CeCuHf2N4 (#63) | GGA-PBEsol | E_form -1.44 eV per atom
ordered Hf0.5Zr0.5S0.25Se1.75 (#156), biaxially strained by +1.5% in the (0001) plane | DFT-LDA | calculated Eg^dir 1.009 eV
BaPd3Ge (#107) | GGA-PBEsol | D(E) averaged from about 0.2 eV below to about 0.2 eV above EF 0.331 states/eV per atom
Ca3ScNP2 (#71) | r2SCAN+rVV10 | average electron effective mass 0.28 m_e
Ni2CuSn (Fm-3m), -0.75% uniaxial strain along [001] | GGA-PBEsol | volume per atom 12.8 Å^3/atom [experiment: unstrained Ni2CuSn (Fm-3m): volume = 13.05 Å³/atom (diffraction)]
UIr6Ge6 (P6/mmm) | r²SCAN (remark: not the ground state) | magnetic moment per atom 0.17 μB/atom
K2LaReN4 (#82) | TM (remark: doubtful: it includes the strain energy of another functional's geometry) | E_form -0.54 eV per atom
MnFe5Pd2 (#47), biaxially strained by -2% in the (001) plane | PBEsol+DMFT | largest persistent d-electron local moment in the paramagnet 3.732 Bohr magnetons | highest instantaneous on-site magnetic moment of the d electrons 3.855 Bohr magnetons